First-principles data

compound, space group, case, method, volume [Å^3/atom], measured
K3LuF6, Ia-3, -, r2SCAN, 19.5, -
Li8P2Se, Immm, -, HSE06, 14.3, -
CsZr12Si12Sb8Te4, Fmmm, -, r2SCAN+rVV10, 24.0, -
CuHf3V8O24, P-1, -, PBE0, 13.4, -
LaNiO3, Pnma, -, r2SCAN, 11.3, LaNiO3 (R-3c): volume 11.25 Å³/atom (diffraction)
ScFe2, Fd-3m, -, PBEsol, 13.4, volume 14.53 Å³/atom (diffraction)
Na2HfMoO6, P-31c, -, r2SCAN, 13.2, -
Rb4Sc3O6, P-62m, -, r2SCAN+rVV10, 22.3, -
ZnIn14TcO24, P-1, -, r2SCAN, 12.9, -
ThMnNi4, Cmmm, -, r2SCAN, 14.5, -
Pt2TiO6, P42/mnm, -, r2SCAN+U, 10.8, -
ordered Na0.5Li0.5La3Co2ZnB2, P4mm, no spin, r2SCAN+rVV10, 20.8, -
Li2MgV4B10F2, R-3m, -, r2SCAN, 9.7, -
ilmenite-type zinc metasilicate, R-3, -, HSE06, 9.0, ZnSiO3 (C2/c): volume 11.05 Å³/atom (diffraction)
chalcopyrite zinc silicon phosphide, -, -, r2SCAN, 18.9, -
CuVO3, C2/c, -, r2SCAN+U, 13.1, -
Zn24S23, Pm, -, r2SCAN, 19.5, -
CaAl3, P63/mmc, -, r2SCAN, 21.0, -
α-sodium metaaluminate, R-3m, -, r2SCAN, 9.3, -
TaSe2S, P21/m, -, r2SCAN, 20.9, -
rhombohedral K2Sn2O3, -, -, r2SCAN, 21.3, volume 21.28 Å³/atom (diffraction)
Y2Zr5O13, P-1, -, r2SCAN, 12.1, -
Ba3HSi5B7O24, P1, -, r2SCAN, 11.7, -
Ca3Al2Te2O12, I41/acd, -, r2SCAN, 12.7, -
KNaBa3Al6O12, R-3m, -, r2SCAN, 19.7, -
Ca3BeCdAs2S2, R-3m, -, r2SCAN+rVV10, 21.8, -
NaGdCl4, P-1, -, r2SCAN, 25.7, -
SF6, P-3m1, -, r2SCAN+rVV10, 11.9, volume 12.78 Å³/atom (diffraction)
NaNbN2, I-42d, -, r2SCAN, 15.6, -
NiGa2O4, Imma, -, r2SCAN+U, 10.1, -
Zr2GeSeS4, R3m, -, HSE06, 27.1, -
VS (vanadium monosulfide), P21/m, -, r2SCANh, 16.4, VS (P63/mmc): volume 14.21 Å³/atom (diffraction)